## SnP2S6, sheet, +1% biaxial strain in its plane
PBE+D3 results
computed lowest direct band-gap energy E<sub>dir</sub>: 1.407 eV

## BiSbSe<sub>3</sub> [R3m], -1.5% uniaxial strain along [11-20]
LDA results
E<sub>strain</sub>: 1.392 meV/atom
uniaxial stress σ (positive in tension): -1.117 GPa

## BaCaZr<sub>2</sub>O<sub>6</sub> [Pm]
SevenNet-l3i5 (machine-learned potential) results
remark: without LO-TO splitting
highest optical phonon frequency at Γ: 767 cm⁻¹

## zirconia [P3<sub>1</sub>21]
PBEsol results
remark: without LO-TO splitting
highest optical phonon frequency at Γ: 922 cm⁻¹
lab value: ZrO2 (monoclinic, P21/c): highest zone-centre phonon = 757 cm⁻¹ (highest Raman-active mode, Raman spectroscopy)

## SiGe [Pnma], +1% uniaxial strain along [010]
GFN1-xTB (tight binding) results
cell volume per atom: 23.2 Å³ per atom

## inverse spinel iron(II,III) oxide, at 4 GPa
PBE results
net magnetic moment μ: 0.57 μ_B/atom
lab value: Fe3O4 (spinel, Fd-3m) at ambient pressure: saturation moment per atom = 0.6 μB

## TaMoCo4 [P-6m2]
PBEsol results
density of states within about 0.4 eV of the Fermi energy: 1.507 states/eV per atom

## B1 niobium carbide
PBE results
bulk elastic modulus: 303 GPa
lab value: bulk modulus = 281 GPa (powder, synchrotron X-ray diffraction in a diamond anvil cell to 38 GPa)

## Ba<sub>2</sub>SrTi<sub>3</sub>O<sub>9</sub> [Cmmm], +2% biaxial strain in the (001) plane, other dimensions held
PBEsol results
remark: doubtful
directionally averaged hole effective mass (harmonic mean): 1.181 mₑ

## YGaN2 [P3m1]
PBE results
ρ<sub>calc</sub>: 5.117 g/cm^3
mean distance to the closest neighbouring atom: 2.044 angstrom
unit cell dimension a: 3.561 angstrom
c lattice constant: 5.517 angstrom
average nearest-neighbor distance at the 4-coordinate Y site: 2.216 angstrom

## PbSnSbCl [R3m], +2% biaxial strain in the (0001) plane
vdW-DF-cx results
remark: doubtful: the k-points may have missed a band edge, or a crossing of bands
computed lowest direct band-gap energy E<sub>dir</sub>: 0.195 eV

## TiNbCo4 [R-3m]
r2SCAN results
c lattice constant: 22.95 angstrom
ρ<sub>calc</sub>: 8.593 g/cm^3
mean distance to the closest neighbouring atom: 2.443 angstrom

## WMo3Se3Te5 [Pm], +3% biaxial strain in the (001) plane, other dimensions held
r2SCAN results
density of states within about 0.4 eV of the Fermi energy: 0.300 states/eV per atom

## CuGaSe2 [I41/amd]
MACE-MPA-0 (machine-learned potential) results
cell volume per atom: 18.9 Å³ per atom
lab value: CuGaSe2 (I-42d): volume = 21.76 Å³/atom (293 K, diffraction)

## L12 AuCu<sub>3</sub>
PBEsol results
density of states within about 0.2 eV of the Fermi energy: 0.255 states/eV per atom
Hill shear modulus: 56.11 GPa
VRH Young's modulus: 151.7 GPa
single-crystal elastic constant C11: 214.7 GPa
single-crystal elastic constant C12: 149.0 GPa
single-crystal elastic constant C44: 80.36 GPa
lab value: C11 = 187 GPa (L1_2, single crystal, 298 K), C12 = 138.3 GPa (single crystal), C44 = 66.3 GPa (single crystal); AuCu3 (fcc, Fm-3m): Young's modulus = 114.74 GPa (polycrystal)

## HfV<sub>2</sub>TiSi<sub>4</sub> [R3m]
PBEsol results
density of states within about 0.2 eV of the Fermi energy: 0.762 states/eV per atom

## SrAuMnAs<sub>2</sub> [I-4m2], +1.8% shear strain between [001] and [100]
PBEsol results
mean distance to the closest neighbouring atom: 2.714 angstrom
smallest first-neighbour distance of manganese: 2.569 angstrom
longest Mn bond length in the first coordination shell: 2.594 angstrom

## aluminum chloride [P321]
PBE results
computed bandgap energy: 2.48 eV

## BiSb<sub>3</sub>Se<sub>4</sub>Te<sub>2</sub> [Pm]
GW (G0W0@PBEsol) results
computed bandgap energy: 0.44 eV

## GeSiN<sub>2</sub>O [Cc], +3% biaxial strain in the (001) plane
PW91 results
computed bandgap energy: 3.13 eV

## W<sub>3</sub>MoO<sub>12</sub> [P4/mmm]
PBE results
remark: doubtful: the gap is so narrow that the bands may be inverted
average electron effective mass: 0.22 mₑ

## YBi [Fm-3m], on the lattice of YSb
PBEsol results
density of states within about 0.2 eV of the Fermi energy: 0.152 states/eV per atom
average electron speed at the Fermi level: 8.036 10⁵ m/s
Hill shear modulus: 36.64 GPa
VRH Young's modulus: 94.70 GPa
single-crystal elastic constant C11: 188.9 GPa
single-crystal elastic constant C12: 19.46 GPa

## In<sub>3</sub>PAsBi [Imm2]
MACE-MPA-0 (machine-learned potential) results
remark: without LO-TO splitting
highest optical phonon frequency at Γ: 272 cm⁻¹

## SbTaO<sub>4</sub> [Cmmm]
MACE-MPA-0 (machine-learned potential) results
Hill shear modulus: 52.30 GPa
VRH Young's modulus: 140.7 GPa
ν (Hill average): 0.345
longitudinal wave velocity of the polycrystalline aggregate: 5.539 km s⁻¹
transverse sound velocity v<sub>t</sub> of the polycrystalline aggregate: 2.695 km s⁻¹
Debye temperature from elastic constants: 373.2 K